DFT results

According to r2SCAN meta-GGA, a titanium substitutional on hafnium (TiHf) (11-fold site) in Hf$_{6}$CoP$_{2}$ (hafnium cobalt phosphide) (P31m, trigonal) (1 out of 36) has a density of states within about 0.4 eV of the Fermi energy of 0.660 states/eV per atom.
According to evGW@r²SCAN, MgGeP2 (I-42d) has a computed maximum bandgap in the neighbourhood of the Fermi energy of 2.070 eV and a computed energy gap between occupied and unoccupied states of 2.070 eV. Experiment gives MgGeP2 (sphalerite, F-43m) a band gap of 2.0 eV.
According to DFT (PBEsol), a bismuth substitutional on antimony (BiSb) in Sc$_{3}$Hf$_{2}$Sb$_{3}$ (scandium hafnium antimonide) (P6$_{3}$/mcm, hexagonal) (1 out of 12) has a ΔE$_{sub}$ of 0.82 eV.
According to DFT (PBEsol), intermetallic Ti$_{5}$PtZn$_{2}$ (I4/mmm, tetragonal) has a lattice constant a of 3.812 angstrom, a c of 16.76 angstrom, a mass per unit volume of 7.709 g cm⁻³, an average nearest-neighbor distance of 2.695 angstrom and a shortest interatomic distance of 2.695 angstrom.
At the HSE12 level, Cr substituting for B in cubic BAs (F-43m) (1 in 27) shows a computed maximum bandgap in the neighbourhood of the Fermi energy of 0.376 eV, a computed energy gap between occupied and unoccupied states of 0.000 eV, a total magnetization of the cell of 3 Bohr magnetons and a largest on-site spin moment of 3.334 Bohr magnetons. In the lab, undoped BAs (cubic (zinc blende), F-43m) shows a band gap of 1.82 eV (single crystal, 300 K, UV-visible absorption).
At the HSE06 hybrid DFT level, a silicon substitutional on carbon (SiC) (site 4 of 4) in Ta$_{2}$TiC$_{3}$ (tantalum titanium carbide) (P$\bar{3}$m1, trigonal) (1 out of 24) shows a density of states within about 0.4 eV of the Fermi energy of 0.237 states/eV per atom.
According to revTPSS, a (0 0 1) slab of intermetallic RuAl$_{2}$ (I4/mmm, tetragonal) (film thickness 12.6 Å) (remark: doubtful) has a work function φ of 2.97 eV.
According to PET-OMat-S (machine-learned potential), neutral antisite scandium on the nickel sublattice (ScNi) in ScCo$_{2}$NiC (scandium cobalt nickel carbide) (P4/mmm, tetragonal) (supercell size: 30 atoms, reference: pure elements) has a defect formation enthalpy ΔH$_{f}$ of 0.38 eV.
According to DFT-LDA, a (0 1 0) slab of BiGaSe$_{3}$ (bismuth gallium selenide) (P2$_{1}$/m, monoclinic) (film thickness 11.7 Å) (remark: doubtful: it includes the strain energy of another functional's geometry) has a surface energy of 0.40 J/m².
At the r²SCAN+SOC level, a (1 1 0) slab of intermetallic NbRuRhAl (P4mm, tetragonal) (film thickness 8.5 Å) shows a density of states within about 0.2 eV of the Fermi energy of 0.531 states/eV per atom.
At the mTASK level, a (1 0 0) slab of RbAuS$_{2}$ (rubidium gold sulfide) (P4/mbm, tetragonal) (film thickness 15.3 Å) shows an E$_{vac}$ − E$_{VBM}$ of 5.42 eV.
At the HSE06 hybrid DFT level, a (0001) slab of hcp elemental tin (film thickness 10.6 Å) shows a computed band gap E$_{g}$ of 0.00 eV. Measurements on bulk Sn (α) find a band gap of 0.0 eV (0 K, direct).
According to PET-OMat-S (machine-learned potential), intermetallic Pd$_{8}$Al$_{7}$Ga (Cmmm, orthorhombic) (intermediate pair configuration) has a pair association energy (negative favors association) of -0.002 eV.
According to r²SCAN+rVV10, a (1 1 0) slab of intermetallic Ta$_{2}$AuAl (P4/mmm, tetragonal) (film thickness 6.0 Å) (remark: doubtful: it includes the strain energy of another functional's geometry) has a surface energy of 2.53 J/m².
According to HSE06 hybrid DFT, neutral antisite magnesium on the yttrium sublattice (MgY) in intermetallic Mg$_{3}$YZn$_{3}$ (P6$_{3}$/m, hexagonal) (simulation box of 28 atoms) has a density of states within about 0.4 eV of the Fermi energy of 0.342 states/eV per atom.
According to r²SCAN+SOC, a (1 0 0) slab of TlSe-type InGaSe$_{2}$ (film thickness 4.1 Å) has a computed band gap E$_{g}$ of 0.25 eV.
According to HSE06 hybrid DFT, the (110) surface of tetragonal CeC2 (I4/mmm) (10.5 Å film) has a computed band gap E$_{g}$ of 0.00 eV. Measurements on bulk CeC2 (CaC2 type, I4/mmm) find a band gap of 0 eV (metallic, no gap).
According to DFT (PBEsol), intermetallic Ti$_{5}$Co$_{3}$Al$_{2}$ (P4/mmm, tetragonal) (remark: doubtful: it relaxed to a cell whose proportions differ from the given one's by over 8%) has a bulk modulus B$_{0}$ of 144 GPa.
At the DFT (PBEsol) level, Mo substituting for Cr (3-fold site) in Cr23C6 (Fm-3m) (1 in 23) shows a ΔE$_{sub}$ of 0.80 eV.
At the SOGGA level, intermetallic Ti$_{2}$IrAl$_{3}$ (P6$_{3}$/mmc, hexagonal) shows a density of states within about 0.4 eV of the Fermi energy of 0.920 states/eV per atom, an electron spin polarization in an energy window around E$_{F}$ of 0.14 % and a largest on-site spin moment of 0.350 Bohr magnetons.
At the HSE06 hybrid DFT level, Rh substituting for Ag in AgAlO2 (Pna21) (1 in 8) (remark: doubtful) shows a computed maximum bandgap in the neighbourhood of the Fermi energy of 1.007 eV. In experiments on undoped AgAlO2 (Pna21), the band gap is 2.95 eV (powder).
At the vdW-DF-cx level, a neutral Hf vacancy in HfZr2Pd (P4/mmm) (32-atom cell, from the pure elements) (remark: doubtful: it includes the strain energy of another functional's geometry) shows a defect formation enthalpy ΔH$_{f}$ of 3.26 eV.
At the r2SCAN meta-GGA level, a neutral Ni interstitial in SrNiGe2 (P2/m) (32-atom cell, from the pure elements) shows a defect formation enthalpy ΔH$_{f}$ of 1.09 eV.
According to HSEsol, a (1 0 0) slab of intermetallic CaCu$_{2}$Zn$_{2}$ (I4/mmm, tetragonal) (film thickness 8.2 Å) has a computed band gap E$_{g}$ of 0.00 eV.